First-principles data

Formula & Symmetry & Case & Theory & Remark & Result & experiment \\
\hline
rhombohedral Cu$_{4}$SnP$_{10}$ & R3m, no. 160 & - & DFT (r2SCAN) & - & unit cell dimension a 7.274 Å; lattice parameter c 17.76 Å & - \\
orthorhombic ordered Ge$_{0.5}$Si$_{0.5}$O$_{2}$ & Cmmm, no. 65 & (010) surface plane, 9.2 Å slab & PBE+D3(BJ) & doubtful: it includes the strain energy of another functional's geometry & E$_{surf}$ 1.44 J/m^2 & - \\
YSc2InN4 & I4/mmm & - & DFT (r2SCAN) & - & formation energy from the elements -1.52 eV atom⁻¹ & - \\
monoclinic ordered Hf$_{0.5}$Ti$_{0.5}$Si$_{2}$ & P2/c, no. 13 & - & PET-OMAD-S (machine-learned potential) & without LO-TO splitting & highest optical phonon frequency at Γ 395 1/cm & - \\
monoclinic Pd$_{2}$Au$_{3}$Ag & C2/m, no. 12 & (100) surface plane, 6.9 Å slab & DFT (PBEsol) & - & work function φ 5.35 eV & - \\
monoclinic ordered In$_{0.5}$Ga$_{0.25}$Al$_{0.25}$Sb & Cm, no. 8 & (010) surface plane, 4.5 Å slab & DFT (PBE) & - & E$_{vac}$ − E$_{CBM}$ 3.79 eV & - \\
alpha-cobalt sulphate & - & point defect Cl$_{O}$ (1-fold site), on 1 of 24 sublattice sites & DFT (PBE) & - & total spin magnetic moment of the cell 17 μ_B; maximum spin magnetic moment on a single atom 2.461 μ_B & - \\
Si (elemental silicon) & - & - & PET-MAD-S 1.6 (machine-learned potential) & - & V/N 20.2 Å³/atom & volume = 20.02 Å³/atom (298 K, diffraction) \\
fluorite cadmium(II) fluoride & - & (111) surface plane, 15.6 Å slab & DFT (PBEsol) & - & IP 8.24 eV & CdF2 (Fm-3m): ionisation energy = 11.7 eV (photoemission threshold, UPS) \\
trigonal ordered WSe$_{0.5}$Te$_{1.5}$ & P3m1, no. 156 & point defect Bi$_{Te}$ (site 3 of 3), on 1 of 12 sublattice sites & rev-vdW-DF2 & doubtful & ΔE$_{sub}$ 1.42 eV & - \\
trigonal ordered SnS$_{1.5}$Se$_{0.5}$ & P3m1, no. 156 & point defect Br$_{S}$ (site 3 of 3), on 1 of 12 sublattice sites & PBE+D3(BJ) & - & theoretical width of the largest electronic gap close to E$_{F}$ 0.513 eV; theoretical E$_{LUMO}$ − E$_{HOMO}$ 0.000 eV & - \\
trigonal GaAlNAs & P3m1, no. 156 & (11$\bar{2}$0) surface plane, 5.3 Å slab & DFT-LDA & - & IP 5.17 eV & - \\
Suzuki phase Li$_{6}$MgF$_{8}$ & - & - & revPBE & - & theoretical width of the largest electronic gap close to E$_{F}$ 8.720 eV; theoretical E$_{LUMO}$ − E$_{HOMO}$ 8.720 eV & - \\
tetragonal barium dioxide & I4/mmm, no. 139 & point defect Ca$_{Ba}$, on 1 of 8 sublattice sites & vdW-DF2 & doubtful: it includes the strain energy of another functional's geometry & ΔE$_{sub}$ 0.04 eV & - \\
GaAlB2N4 & Cm & (010) surface, 7.1 Å film & HSE06@PBE & - & theoretical minimum direct band gap 3.352 eV & - \\
hexagonal YAuZn$_{4}$ & P6/mmm, no. 191 & - & PET-OMAD-S (machine-learned potential) & - & V/N 16.8 Å³/atom & - \\
hexagonal NbMoS$_{2}$Se$_{2}$ & P$\bar{6}$m2, no. 187 & point defect P$_{S}$, on 1 of 8 sublattice sites & GFN1-xTB (tight binding) & - & DOS near E$_{F}$ (about ±0.4 eV) 0.557 states/eV per atom & - \\
orthorhombic ordered Zr$_{0.5}$Ti$_{0.5}$GeSi & F222, no. 22 & - & DFT (PBEsol) & - & V/N 15.8 Å³/atom & - \\
orthorhombic Li$_{9}$Bi$_{2}$Sb & Immm, no. 71 & - & SevenNet-l3i5+D3(BJ) (machine-learned potential) & - & bulk elastic modulus 44 GPa & - \\
BaPd2SbBi & Pmm2 & (010) surface, 17.1 Å film & SevenNet-0 (machine-learned potential) & - & E$_{surf}$ 0.43 J/m^2 & - \\
wurtzite magnesium telluride & - & - & hybrid DFT (HSE06) & - & theoretical width of the largest electronic gap close to E$_{F}$ 3.182 eV; theoretical E$_{LUMO}$ − E$_{HOMO}$ 3.182 eV & band gap = 3.49 eV (β, wurtzite, direct) \\
orthorhombic TaWS$_{4}$ & Pmma, no. 51 & - & PBE+D3(BJ) & - & V/N 18.1 Å³/atom & - \\
rutile (titania) & - & point defect W$_{Ti}$, on 1 of 8 sublattice sites & DFT (PBEsol) & doubtful & total spin magnetic moment of the cell 0.363 μ_B; maximum spin magnetic moment on a single atom 0.096 μ_B & - \\
monoclinic ordered Cs$_{0.5}$Rb$_{0.5}$TlBi$_{2}$O$_{4}$ & C2, no. 5 & - & DFT-LDA & doubtful: it relaxed to a cell whose proportions differ from the given one's by over 8% & electron effective mass m* 0.70 m₀ & - \\